Pt₅Ru [Cmmm] by PET-OMat-S (machine-learned potential) => E_f 0.02 eV/atom
CuRhIr₂ [Pmm2] by PET-OMat-S (machine-learned potential) (remark: without LO-TO splitting) => top zone-centre optical mode 226 1/cm
Zn₃S₂Se [P31m] by DFT (r2SCAN) => volume 20.6 A^3/atom
Zr₃MgN [Pm-3m] by DFT (PBEsol) => ν_VRH 0.268, isotropic aggregate V_P 6.401 km/s, polycrystalline transverse sound velocity 3.606 km/s, Debye temperature from elastic constants 455.8 K
Pb2SeTe [R-3m], +1.5% biaxial strain in the (0001) plane by HISS+SOC (remark: doubtful: the gap is so narrow that the bands may be crossed or inverted) => computed lowest direct bandgap 0.254 eV; vs experimental value: unstrained PbSe0.5Te0.5 (alloy, Fm-3m): band gap 0.3 eV (300 K, optical gap)
AlZnTi₂ [P4/mmm] by DFT (PBEsol) => ⟨ρλ⟩ (orientational average) 9.928 10⁻¹⁶ Ω m², ab-plane ρ × λ 8.094 10⁻¹⁶ Ω m², ρλ along the c-axis 18.16 10⁻¹⁶ Ω m², ν_VRH 0.279, isotropic aggregate V_P 6.331 km/s, polycrystalline transverse sound velocity 3.507 km/s
Al₂LaSi₂ [P-3m1] by DFT (r2SCAN) => DOS near E_F (about ±0.2 eV) 0.364 states/eV per atom, polarization-averaged intraband plasma energy 4.353 eV, basal-plane Drude plasma energy ħω_p 5.142 eV, Drude plasma energy ħω_p along the c axis 1.995 eV, ⟨ρλ⟩ (orientational average) 17.90 10⁻¹⁶ Ω m², ab-plane ρ × λ 13.08 10⁻¹⁶ Ω m²
AgWNbTi [Pmmm] by MACE-MPA-0 (machine-learned potential) => K_0 153 GPa
ZnB₂GeO₆ [R-3] by r2SCAN+rVV10 => volume 8.7 A^3/atom
AlCu [Cmcm], on the lattice of SnCu by hybrid DFT (HSE06) => DOS near E_F (about ±0.2 eV) 0.376 states/eV per atom, avg. Fermi velocity v_F 11.17 10⁵ m/s
In₂Sc₂YN₅ [R-3m], -2.25% (0001) biaxial strain by hybrid DFT (HSE06) => computed lowest direct bandgap 2.803 eV
CdZnBa₃Sb₄ [Cm] by PET-OMat-S (machine-learned potential) => volume 35.3 A^3/atom
In4Ga3N2As5 [R3m] by DFT (r2SCAN) => volume 22.6 A^3/atom
PdKCsH₂ [I4mm] by DFT (PBEsol) => minimum optical phonon frequency ω_min at the Γ point (imaginary modes negative) 40.43 1/cm
Cd₃Se₂S [Cmc2₁] by PET-OMat-S+D3(BJ) (machine-learned potential) => volume 27.5 A^3/atom
SnPb₃Se₂Te₂ [R3m] by mBEEF (remark: doubtful: it includes the strain energy of another functional's geometry) => E_f -0.41 eV/atom
GaAl3P2Sb2 [P-4m2], +2% uniaxial strain along [001] by DFT (PBEsol) => strain energy E_s 1.891 meV atom⁻¹, uniaxial tensile stress (negative in compression) 1.278 GPa
Al₅AgTaTi [P4/mmm] by DFT (PBEsol) => K_0 123 GPa
Ga₄PNAs₂ [Pm] by DFT (r2SCAN) => volume 18.9 A^3/atom
Nb₂BC [Amm2], at the lattice parameters of V₂BC by DFT (PBEsol) => DOS near E_F (about ±0.2 eV) 0.299 states/eV per atom, avg. Fermi velocity v_F 7.522 10⁵ m/s
CoAl2Cu [P4/mmm] by HISS => computed band gap E_g 0.00 eV
ordered InAs₀.₄Sb₀.₆ [Imm2], -4.5% (001) biaxial strain by DFT (r2SCAN) => minimum optical phonon frequency ω_min at the Γ point (imaginary modes negative) 30.75 1/cm
LiAgSe [F-43m] by HSEsol => volume 19.4 A^3/atom
MgHgS2 [P-4m2], -2% uniaxial strain along [100] by DFT (PBEsol) => strain energy E_s 1.469 meV atom⁻¹, uniaxial tensile stress (negative in compression) -0.977 GPa